Computed values

| formula | symmetry | system | theory | remark | result | observed |
|---|---|---|---|---|---|---|
| Ta2HfMoP4 | P3m1, trigonal | - | GGA-PBEsol | doubtful | resistivity from phonons at 300 K (in the basal plane) 42.33 μΩ cm; resistivity from phonons at 300 K (along c) 66.73 μΩ cm; electron-phonon coupling constant λ 0.182; electrons' mean free path at 300 K 8.875 nm | - |
| Mn2FeCoHfZrSi4 | P2 | - | r2SCAN meta-GGA | - | magnetic moment 0.83 μB/atom | - |
| zinc blende BP | - | - | SCAN0 | - | calculated smallest direct gap 5.287 eV | BP (F-43m): smallest direct gap = 4.25 eV (film, photo- and electroreflectance) |
| KLaCs2I6 | R3, rhombohedral | same cell size and shape as KLaTl2I6 | GGA-PBEsol | - | lowest optical phonon at the zone centre (negative if imaginary) 16.61 cm⁻¹; mean electronic relative permittivity 3.489; long-wavelength refractive index (mean over directions) 1.868; birefringence (extraordinary less ordinary index) -0.013 | - |
| CuGaSeTe | Cc | - | AM05 | - | calculated smallest direct gap 0.245 eV | CuGaSeTe (I-42d): band gap = 1.4 eV (film, optical transmittance and reflectance) |
| rhombohedral BaTiO3 | - | +1% [11-20] uniaxial strain | HSE06 hybrid DFT | - | calculated smallest direct gap 4.082 eV | unstrained BaTiO3 (P4mm): smallest direct gap = 3.05 eV (298 K, optical absorption) |
| La2N | P4/mmm | - | r2SCAN meta-GGA | - | formation energy -0.97 eV/atom | - |
| Al8P7As | P3m1, trigonal | same cell size and shape as Ga8P7As | HSEsol | - | calculated band gap 2.26 eV | - |
| MnP-type NiSi | - | -1% [100] uniaxial strain | GGA-PBEsol | - | lowest optical phonon at the zone centre (negative if imaginary) 155.2 cm⁻¹ | - |
| dehydroxylated pyrophyllite (Al2Si4O11) | - | -1.5% [010] uniaxial strain | DD-r2SCANH | - | calculated smallest direct gap 8.789 eV | - |
| Cu2HgSiSeS2Te | Cm, monoclinic | -1.5% [100] uniaxial strain | SevenNet-l3i5 (machine-learned potential) | - | lowest optical phonon at the zone centre (negative if imaginary) 21.50 cm⁻¹ | - |
| Ti5HfN6 | P-3m1, trigonal | - | HSE06 hybrid DFT | - | volume 9.7 Å³/atom | - |